{"formula": "SnSi4Ge5", "sg": "Cm", "case": "neutral lithium interstitial (Li_i), 30-atom supercell", "xc": "DFT (PBE)", "calculated widest gap near the Fermi level [eV]": 0.314, "calculated gap between filled and empty levels [eV]": 0.000}
{"formula": "D023 ZrAl3", "sg": "I4/mmm", "case": "neutral Zr vacancy, 40-atom cell", "xc": "DFT (PBEsol)", "density of states within about 0.4 eV of the Fermi level [states/eV per atom]": 0.292}
{"formula": "MgGeO3", "sg": "Cm", "xc": "PBE+D3(BJ)", "remark": "doubtful: it includes the strain energy of another functional's geometry", "energy of formation [eV per atom]": -2.01, "measured": "MgGeO3 (phase not stated): formation enthalpy -1208.3 kJ/mol (298 K)"}
{"formula": "AgCsCl2", "sg": "P4/mmm", "xc": "PBEsol0", "calculated band gap [eV]": 3.57, "measured": "AgCsCl2 (Cmcm): optical gap 4.17 eV (powder, UV-vis spectrum)"}
{"formula": "(100)-oriented Al2In3As2Sb3 surface", "sg": "Imm2", "case": "8.9 Å thick film", "xc": "PBE+D3(BJ)", "ionization potential [eV]": 4.73}
{"formula": "TiRuGe2O8", "sg": "Imm2", "xc": "DFT (PBE)", "energy of formation [eV per atom]": -1.78}
{"formula": "(10-10)-oriented 4H-Ag surface", "case": "5.1 Å thick film", "xc": "DFT (PBE)", "remark": "doubtful", "density of states within about 0.2 eV of the Fermi level [states/eV per atom]": 0.317}
{"formula": "H3OF", "sg": "Pnma", "case": "sheet, 2 layers", "xc": "PBEsol+D3(BJ)", "calculated smallest direct gap [eV]": 7.029}
{"formula": "chalcopyrite MgSiN2", "xc": "HSE06@PBE", "calculated band gap [eV]": 4.79, "measured": "MgSiN2 (wurtzite-type superstructure, orthorhombic, Pna21): band gap 5.6 eV (powder, X-ray absorption and emission spectroscopy)"}
{"formula": "BaIn2SiGe", "sg": "I4mm", "xc": "DFT (PBEsol)", "lattice constant a [Å]": 4.594, "lattice constant c [Å]": 12.00}
{"formula": "ReNa2I3Br3", "case": "ultrathin sheet", "xc": "r2SCAN meta-GGA", "electron affinity [eV]": 4.88}
{"formula": "YLuV2O8", "sg": "I-4", "xc": "SevenNet-l3i5 (machine-learned potential)", "shear modulus (Hill average) [GPa]": 55.63, "Young's modulus (Hill average) [GPa]": 148.5, "highest zone-centre vibration of the computed cell [cm⁻¹]": 801.9, "energy of mixing from YVO4 and LuVO4 in the I41/a structure [meV/atom]": 2.211, "Poisson's ratio (Hill average)": 0.334, "longitudinal speed of sound in a polycrystal [km/s]": 6.245}
{"formula": "AgHF2", "sg": "R-3m", "xc": "DFT (PBE)", "calculated band gap [eV]": 1.52}
{"formula": "(110)-oriented ZnMgO2 surface", "sg": "P4/mmm", "case": "12.7 Å thick film", "xc": "rigid-ion Morse (force field)", "surface energy [J/m²]": 1.05}
{"formula": "rutile HfO2", "sg": "P42/mnm", "case": "(001) surface, 4.8 Å film", "xc": "DFT (PBE)", "mean distance to the nearest neighbour [Å]": 2.006, "distance between the film's outermost nuclei [Å]": 3.104, "shortest distance between two atoms [Å]": 1.987}
{"formula": "(100)-oriented Al4Ba surface", "sg": "I4/mmm", "case": "9.2 Å thick film", "xc": "RPBE", "remark": "doubtful: it includes the strain energy of another functional's geometry", "surface energy [J/m²]": 0.68}